Simulation summary

- Ga5NaO8 (Cm, #8): hybrid DFT (HSE06) volume per atom 10.6 Å3/atom
- Ag2HgSe3SnTe (Cm, #8): DFT (r2SCAN) volume per atom 29.5 Å3/atom
- AuBaNSr (Cmcm, #63): DFT (r2SCAN) volume per atom 25.5 Å3/atom
- NaCl-type AgF: hybrid DFT (HSE06) volume per atom 15.6 Å3/atom; vs experiment: volume 14.89 Å³/atom (diffraction)
- TiV3 (Fm-3m, #225): DFT (r2SCAN) volume per atom 14.9 Å3/atom
- Ca3Mn2O7 (Cmc21, #36): DFT (r2SCAN) volume per atom 11.0 Å3/atom; vs experiment: volume 11.10 Å³/atom (298 K, diffraction)
- Cu8Ga (I4/mmm, #139): DFT (r2SCAN) volume per atom 11.8 Å3/atom
- CoGa2Hf (I4mm, #107): DFT (r2SCAN) volume per atom 14.8 Å3/atom; vs experiment: volume 15.17 Å³/atom (diffraction)
- La2CoH6 (Fm-3m): DFT (r2SCAN) volume per atom 11.0 Å3/atom
- AgCdInPo3 (Cm): r2SCAN+rVV10 volume per atom 37.0 Å3/atom
- FeNb4P (P4/mcc, #124): DFT (PBEsol) volume per atom 15.3 Å3/atom
- Bi2(SeO3)2(SeO4) (C2/c): r2SCAN+rVV10 volume per atom 14.5 Å3/atom; vs experiment: volume 14.59 Å³/atom (173 K, diffraction)
- NaS3Tl (Cm, #8): r2SCAN+rVV10 volume per atom 25.2 Å3/atom
- hexagonal perovskite BaNiO3: DFT (r2SCAN) volume per atom 13.2 Å3/atom; vs experiment: volume 13.20 Å³/atom (diffraction)
- Al8Mn4Pr (I4/mmm, #139): DFT (r2SCAN) volume per atom 16.0 Å3/atom
- Ge2SeS (P21/m): r2SCAN+rVV10 volume per atom 22.4 Å3/atom
- K3NS2O6·H2O (P-1, #2): DFT (r2SCAN) volume per atom 13.9 Å3/atom; vs experiment: volume 14.07 Å³/atom (diffraction)
- As2Co3O8 (P21/c, #14): r2SCAN+U volume per atom 11.2 Å3/atom
- ordered In0.5Al0.5O (R-3m, #166): DFT (r2SCAN) volume per atom 11.7 Å3/atom
- NdTh (R-3m, #166): DFT (r2SCAN) volume per atom 33.4 Å3/atom
- Ba4SbAsO (I4mm): r2SCAN+rVV10 volume per atom 34.5 Å3/atom
- Pt2Sc7Te2 (Imm2, #44): r2SCAN+rVV10 volume per atom 22.2 Å3/atom
- Ni3Zn (I4/mmm, #139): OFR2 volume per atom 10.9 Å3/atom
- RbBaI3 (R-3): DFT (r2SCAN) volume per atom 56.1 Å3/atom
- GeSc2Se (R-3m, #166): DFT (r2SCAN) volume per atom 20.9 Å3/atom
- rhombohedral Sb2Te3 (R-3m): r2SCAN+rVV10 volume per atom 32.8 Å3/atom; vs experiment: volume 31.24 Å³/atom (diffraction)
- cubic CNb: DFT (r2SCAN) volume per atom 11.2 Å3/atom; vs experiment: volume 11.16 Å³/atom (diffraction)
- ordered BeTe0.5Se0.5 (P-4m2, #115): DFT (r2SCAN) volume per atom 19.9 Å3/atom
- ordered WTe0.5S1.5 (P3m1, #156): r2SCAN+rVV10 volume per atom 19.7 Å3/atom
- half-Heusler NbRuSb (F-43m): DFT (r2SCAN) volume per atom 19.5 Å3/atom
- ZrAsTe (Immm): vdW-DF-cx volume per atom 22.4 Å3/atom
- In8Na (I4/mmm, #139): DFT (r2SCAN) volume per atom 26.0 Å3/atom